Q: What does r2SCAN+rVV10 give for triclinic SrCaSn2Cl8 (P-1, #2)?
A: The formation enthalpy is -1.99 eV atom⁻¹.

Task: estimate the r²SCAN result for hexagonal Zr5BSb3 (P6_3/mcm, #193).
Answer: formation enthalpy -0.89 eV atom⁻¹

Q: What does r²SCAN give for BaMgAl2Si (Imm2)?
A: The formation enthalpy is -0.29 eV atom⁻¹.

Q: What does r²SCAN give for La2Pd5Cu5 (Pmmm)?
A: The formation enthalpy is -0.51 eV atom⁻¹.

Q: What does r2SCAN+U+rVV10 give for triclinic (NH4)2Cu2P6O18·8H2O (P-1, #2)?
A: The formation enthalpy is -1.47 eV atom⁻¹.

Task: estimate the r2SCAN+rVV10 result for tetragonal Tl4PbTe3 (I4/mcm, #140).
Answer: formation enthalpy -0.39 eV atom⁻¹

Task: estimate the r2SCAN+U result for cubic Y3Fe2Al3O12 (Ia-3d, #230).
Answer: formation enthalpy -3.23 eV atom⁻¹

As measured, Zn2SiO4 (R-3) has a formation enthalpy of -1643 kJ/mol, or -2.433 eV/atom (298 K, Kubaschewski's thermochemical tables).
Q: What does r²SCAN give for tetragonal Zn2SiO4 (I-42m, #121)?
A: The formation enthalpy is -2.23 eV atom⁻¹.

Task: estimate the r²SCAN result for orthorhombic PtAuZn2 (Pmm2, #25).
Answer: formation enthalpy -0.40 eV atom⁻¹

Q: What does r²SCAN give for cubic TiNbVSn (F-43m, #216)?
A: The formation enthalpy is -0.26 eV atom⁻¹.

Q: What does r²SCAN give for monoclinic Ca8Au2Ga (Cm, #8)?
A: The formation enthalpy is -0.40 eV atom⁻¹.

Task: estimate the r²SCAN result for monoclinic Cu3Se4 (C2/m, #12).
Answer: formation enthalpy -0.10 eV atom⁻¹

Q: What does r²SCAN give for tetragonal La2Cu3Ga4Ge (P-4m2, #115)?
A: The formation enthalpy is -0.53 eV atom⁻¹.

Task: estimate the r²SCAN result for orthorhombic Sc5Rh2Ga5 (Immm, #71).
Answer: formation enthalpy -0.80 eV atom⁻¹

Q: What does r²SCAN give for tetragonal CaMnFeP2 (I-4m2, #119)?
A: The formation enthalpy is -0.79 eV atom⁻¹.

Q: What does r²SCAN give for orthorhombic Mo5FeRh6 (Immm, #71)?
A: The formation enthalpy is -0.15 eV atom⁻¹.